Simulation summary

formula & space group & experimental value & theory & result \\
\hline
trigonal GaI2SiY2 & P3m1 & - & r²SCAN+rVV10 & atomic volume 27.8 Å³/atom \\
hexagonal Bi5Ce3Mn & P63/mcm & - & r²SCAN+rVV10 & average interband ε₂ between 800 and 2500 nm 27 \\
monoclinic InPaRu & C2/m & - & r²SCAN & bulk resistivity times mean free path along the axis where the product is largest 46.5 ×10⁻¹⁶ Ω m² \\
tetragonal RuTi4Zn3 & P4/mmm & - & r²SCAN & N(E_F) 0.33 per eV per atom \\
rhombohedral GeS3Sc8Se4 & R-3m & - & r²SCAN & imaginary part of the interband dielectric function at 0.5 eV 32; imaginary part of the interband dielectric function at 0.75 eV 8.6; imaginary part of the interband dielectric function at 1 eV 14; imaginary part of the interband dielectric function at 1.25 eV 13; imaginary part of the interband dielectric function at 1.5 eV 7.4; imaginary part of the interband dielectric function at 2 eV 5.8 \\
ZrIrGa2 & Cmcm & - & r²SCAN & N(E_F) with SOC 0.38 per eV per atom \\
BaPtAs & I41md & - & r²SCAN+rVV10 & V_zz(Ba) -2.60 ×10²¹ V/m²; η_Q(Ba) 0.88; Ba quadrupolar coupling constant C_Q (absolute value) 14.8 MHz; highest Ba NQR frequency 8.31 MHz; V_zz(As) -11.3 ×10²¹ V/m²; η_Q(As) 0.32 \\
orthorhombic Cu4Ge4Sc2Zr & Immm & - & r²SCAN & unscreened intraband plasma energy 3.21 eV; lowest bare plasma energy over all polarisations 2.53 eV; energy of the lowest plasmon mode 16.40 eV; solar-weighted absorptance of an optically thick sample 48 %; luminous transmittance T_lum for a 10 nm thin film 20 %; width of the hyperbolic region 0.00 eV \\
monoclinic Au2Cs2Tl & C2/c & - & r²SCAN & 5p-projected electron count per Cs site in the occupied bands 5.9; normalized first moment of the occupied Cs 5p projected density of states about E_F -10.26 eV; 5d-projected electron count per Au site in the occupied bands 9.8; normalized first moment of the occupied Au 5d projected density of states about E_F -4.09 eV; 6s-projected electron count per Tl site in the occupied bands 1.8; normalized first moment of the occupied Tl 6s projected density of states about E_F -6.43 eV \\
monoclinic AcBiS4Tl2 & P2/m & - & r²SCAN+rVV10 & energy above the ground-state hull 41 meV per atom; atomisation energy per atom 4.02 eV atom⁻¹; volumetric mass density 7.01 g/cm^3; formation energy E_f calculated with spin–orbit coupling (SOC) -1.016 eV atom⁻¹ \\
cubic N4TiV3 & Pm-3m & - & r²SCAN & N(E_F) 0.49 per eV per atom \\
orthorhombic C7H8BNO2 & P212121 & - & r²SCAN+rVV10 & N quadrupolar coupling constant C_Q (absolute value) 2.18 MHz; highest N NQR frequency 1.65 MHz \\
monoclinic IrLi3Mg2O6 & C2/m & - & r²SCAN & cohesive energy per atom with spin-orbit coupling (SOC) 4.73 eV atom⁻¹ \\
trigonal Cl6LiPbTl & P-31c & - & r²SCAN+rVV10 & V_zz(Li) -0.009 ×10²¹ V/m²; η_Q(Li) 0.00; Li quadrupolar coupling constant C_Q (absolute value) 0.0086 MHz; highest Li NQR frequency 0.0043 MHz; V_zz(Tl) 1.18 ×10²¹ V/m²; η_Q(Tl) 0.00 \\
SnGeSe2 & Pmc21 & - & r²SCAN+rVV10 & atomic volume 25.3 Å³/atom \\
CaSnO3 & Imma & CaSnO3 (Pm-3m): volume = 10.97 Å³/atom (diffraction) & r²SCAN & atomic volume 12.5 Å³/atom \\